DFT results

- Mo1 P1 in No. 187, +1.5% shear strain between [0001] and [11-20]: PBEsol (remark: without LO-TO splitting) top optical phonon 425 cm-1; vs observed: unstrained Mo1 P1 (P-6m2): highest zone-centre phonon 409 cm⁻¹ (single crystal, Raman at room temperature)
- Ba1 C1 F2 O3 Zn1 in No. 176: r2SCAN+D4 (remark: without LO-TO splitting) top optical phonon 1464 cm-1
- Ni2As in Fm-3m: GAM (remark: without LO-TO splitting) top optical phonon 254 cm-1
- Pt5 Ta1 in No. 65: PBEsol (remark: without LO-TO splitting) top optical phonon 182 cm-1
- Ag1 Cu1 Pt1 Sb1 in No. 216: HSE06 (remark: without LO-TO splitting) top optical phonon 136 cm-1
- As1 C1 O3 in No. 166: HSE06+D3 (remark: without LO-TO splitting) top optical phonon 1587 cm-1
- Mg3 N2 in No. 194, +2% biaxial strain in the (0001) plane: PBEsol (remark: without LO-TO splitting) top optical phonon 689 cm-1
- Ir1 Ni1 Pt1 Si3 in No. 160: HSE06 (remark: without LO-TO splitting) top optical phonon 438 cm-1
- Ca2 Ge3 O8 in No. 12: PBEsol (remark: without LO-TO splitting) top optical phonon 683 cm-1
- Al2 Co1 Y1 in No. 63, +1.5% uniaxial strain along [100], other dimensions held: r2SCAN (remark: without LO-TO splitting) top optical phonon 352 cm-1
- orthorhombic Cd2SnO4: PBEsol (remark: without LO-TO splitting) top optical phonon 587 cm-1
- F2 O1 Se1 in No. 1: optPBE-vdW (remark: without LO-TO splitting) top optical phonon 942 cm-1
- Fr1 Se2 Y1 in No. 166: HSE06 (remark: without LO-TO splitting) top optical phonon 203 cm-1
- Na1 P2 Rb1 Zn2 in No. 99: LDA (remark: without LO-TO splitting) top optical phonon 305 cm-1
- Hg2Ga2S3Se in Cm: rVV10 (remark: without LO-TO splitting) top optical phonon 318 cm-1
- CdZn3S3Te in P3m1, at 1 GPa: r2SCAN (remark: without LO-TO splitting) top optical phonon 339 cm-1
- Al3 Mn1 Rh2 in No. 123, +1.5% biaxial strain in the (001) plane, other dimensions held: HSE06 (remark: without LO-TO splitting) top optical phonon 377 cm-1
- Al2 Co7 in No. 164: PET-OMat-S (machine-learned potential) (remark: without LO-TO splitting) top optical phonon 351 cm-1
- Ge2 Hf2 Ni1 Pt1 in No. 160, on the lattice of Ti2PtNiGe2: CAM-B3LYP (remark: without LO-TO splitting) top optical phonon 303 cm-1
- Al3 Zn2 in No. 166: SevenNet-0 (machine-learned potential) (remark: without LO-TO splitting) top optical phonon 213 cm-1
- hexagonal La2O3 in No. 164, +5.4% shear strain between [1-100] and [0001]: r2SCAN (remark: without LO-TO splitting) top optical phonon 447 cm-1; vs observed: unstrained La2O3 (P-3m1): highest zone-centre phonon 408 cm⁻¹ (single crystal, Raman spectroscopy)
- Al2 Ga1 N3 in No. 164, at 4 GPa: r2SCAN (remark: without LO-TO splitting) top optical phonon 807 cm-1
- C4 Hf2 Si1 Ti1 in No. 156: MACE-MPA-0+D3(BJ) (machine-learned potential) (remark: doubtful: it relaxed to a cell whose proportions differ from the given one's by over 8%; without LO-TO splitting) top optical phonon 684 cm-1
- Al1 Co1 Si1 in No. 11: r2SCAN (remark: without LO-TO splitting) top optical phonon 460 cm-1